First-principles data

We ran DD-r2SCANH on ordered Ba0.5Ca0.5S (R-3m) (-0.8% biaxial strain parallel to (0001)) and found that its theoretical band gap is 3.78 eV.
When Al2AsSb (R3m) is calculated with GGA-PBEsol, the theoretical smallest direct gap is 0.411 eV.
We ran HSE06 on Zn5MgS4Te2 (Cm) and found that its volume is 23.3 Å³/atom.
We ran HSE06 on AlCuTe2 (I-42d) (remark: without LO-TO splitting) and found that its top optical phonon is 324 cm-1.
We ran rVV10 on orthorhombic Sb2Se3 (Pnma) (biaxially strained by -3% in the (010) plane, cell otherwise fixed) (remark: without LO-TO splitting) and found that its top optical phonon is 204 cm-1. Experiment gives unstrained Sb2Se3 (orthorhombic Pbnm, Pnma) a highest zone-centre phonon of 213.3 cm⁻¹ (single crystal, Raman spectroscopy).
We ran PET-OMat-S (machine-learned potential) on CaTa2O6 (P4/mmm) and found that its bulk modulus is 199 GPa.
When BaAlAu2Ga (I-4m2) (on the lattice of BaMgAu2Ga) is calculated with GGA-PBEsol, the density of states within about 0.2 eV of the Fermi level is 0.583 states/eV per atom, the Drude plasma energy (mean over directions) is 5.132 eV, the Drude plasma energy (in the basal plane) is 5.716 eV, the Drude plasma energy (along c) is 3.697 eV, the resistivity times mean free path, ρλ (mean over directions) is 12.37 10⁻¹⁶ Ω m² and the resistivity times mean free path, ρλ (in the basal plane) is 10.14 10⁻¹⁶ Ω m².
We ran LDA on AuPdTi2La (I4mm) and found that its volume is 20.3 Å³/atom.
When Bi2Ga2Cs2O (C2/m) is calculated with r²SCAN, the mean electron mass is 0.21 m_e.
We ran r²SCAN on Pt2TiZrSi2 (P-4m2) (-1.6% biaxial strain parallel to (100)) and found that its lattice constant c is 5.899 Å, its density is 9.215 g/cm³, its mean distance to the nearest neighbour is 2.547 Å, its shortest distance from Pt to its first shell of neighbours is 2.511 Å, its longest distance from Pt to its first shell of neighbours is 2.645 Å and its strain normal to the (100) plane is 1.336 %.
We ran AM05 on SnCd2O4 (Pbam) (under uniaxial strain of +2.25% in the [001] direction) and found that its theoretical smallest direct gap is 0.532 eV.
When Ga3Co2Mn (P4/mmm) (-1.2% biaxial strain parallel to (110)) is calculated with r2SCAN+rVV10, the density of states within about 0.2 eV of the Fermi level is 0.380 states/eV per atom, the spin polarisation near the Fermi level is -19.41 %, the largest spin moment on one atom is 3.181 μB, the energy relative to the unstrained cell is 3.101 meV/atom and the mean in-plane stress, positive in tension is -3.466 GPa.
We ran r2SCAN+rVV10 on Pt4Ru (R-3m) and found that its density of states within about 0.2 eV of the Fermi level is 1.308 states/eV per atom.
We ran GGA-PBEsol on KCuH2 (C2/m) and found that its lowest optical phonon at the zone centre (negative if imaginary) is 63.50 cm⁻¹, its mean electronic relative permittivity is 4.595 and its long-wavelength refractive index (mean over directions) is 2.143.
We ran LAK on AlAsTe2 (R3m) (using the TlAsTe2 cell parameters) and found that its density of states within about 0.2 eV of the Fermi level is 0.166 states/eV per atom and its mean Fermi velocity is 4.884 10⁵ m/s.
We ran r²SCAN on CuZnHgBO4 (I-4) and found that its net moment is 0.02 μB/atom.
We ran GGA-PBEsol on AlInNi2Pt2Ti2 (P-4m2) (under uniaxial strain of +0.5% in the [001] direction) and found that its volume is 14.5 Å³/atom.
We ran r²SCAN on AuFe4Sc (F-43m) and found that its volume is 14.1 Å³/atom.
We ran GGA-PBEsol on AlGa2P2As (I-4m2) (remark: doubtful) and found that its mean electron mass is 0.36 m_e.
We ran HISS on GaAlZnSe2STe (P1) and found that its lowest optical phonon at the zone centre (negative if imaginary) is 79.53 cm⁻¹.
We ran HSE06 on InAgCl4 (I-4) (remark: doubtful: it relaxed to a cell whose proportions differ from the given one's by over 8%) and found that its elastic constant C13 is 3.11 GPa, its elastic constant C33 is 6.41 GPa, its elastic constant C44 is 2.35 GPa, its Poisson's ratio (Hill average) is 0.264, its longitudinal speed of sound in a polycrystal is 1.209 km/s and its transverse speed of sound in a polycrystal is 0.684 km/s.
When PdYP (P63/mmc) (+3% biaxial strain parallel to (0001)) is calculated with r²SCAN, the strain normal to the (0001) plane is -2.799 %.
When ScTlGeCl6 (P312) is calculated with r²SCAN, the volume is 30.2 Å³/atom.
We ran rev-vdW-DF2 on PtSnS4 (P3m1) (2/2 superlattice) and found that its mean lattice thermal conductivity at 300 K is 29.88 W/(m K), its lattice thermal conductivity across the c axis at 300 K is 44.35 W/(m K), its lattice thermal conductivity along the c axis at 300 K is 0.932 W/(m K) and its mean lattice thermal conductivity at 300 K with a single isotope of each element is 30.87 W/(m K).
We ran LDA on ordered ZnSe0.25Te0.75 (R3m) and found that its hole mass (harmonic mean over directions) is 0.162 m_e, its shear modulus (Hill average) is 27.09 GPa, its Young's modulus (Hill average) is 70.36 GPa, its elastic constant C11 is 100.0 GPa and its elastic constant C12 is 39.74 GPa.
We ran GGA-PBEsol on ordered Cd0.5Zn0.5Au (P4/mmm) and found that its density of states within about 0.2 eV of the Fermi level is 0.238 states/eV per atom, its mean Fermi velocity is 13.45 10⁵ m/s, its Drude plasma energy (mean over directions) is 8.933 eV, its Drude plasma energy (in the basal plane) is 8.924 eV, its Drude plasma energy (along c) is 8.951 eV and its resistivity times mean free path, ρλ (mean over directions) is 8.842 10⁻¹⁶ Ω m².
When Ti3Ba2O8 (C2/m) is calculated with HSE06, the energy of formation is -3.19 eV/atom.
When Cu2GeSSe2 (Cmc21) is calculated with PET-OMat-S (machine-learned potential), the volume is 21.0 Å³/atom.
We ran PET-OMat-S (machine-learned potential) on AlCo2Si2 (P-3m1) (+1.5% biaxial strain parallel to (10-10)) and found that its volume is 12.7 Å³/atom.
When ScSb2Se2S2Br (C2/m) (under uniaxial strain of +2% in the [010] direction) is calculated with SevenNet-0+D3(BJ) (machine-learned potential) (remark: without LO-TO splitting), the top optical phonon is 276 cm-1.
We ran GGA-PBEsol on VInCaF6 (P312) and found that its theoretical band gap is 0.00 eV.
When W2B (I4/mcm) (+1.5% biaxial strain in the (110) plane, other dimensions held) is calculated with GGA-PBEsol, the density of states within about 0.2 eV of the Fermi level is 0.582 states/eV per atom, the energy relative to the unstrained cell is 13.27 meV/atom and the mean in-plane stress, positive in tension is 11.27 GPa.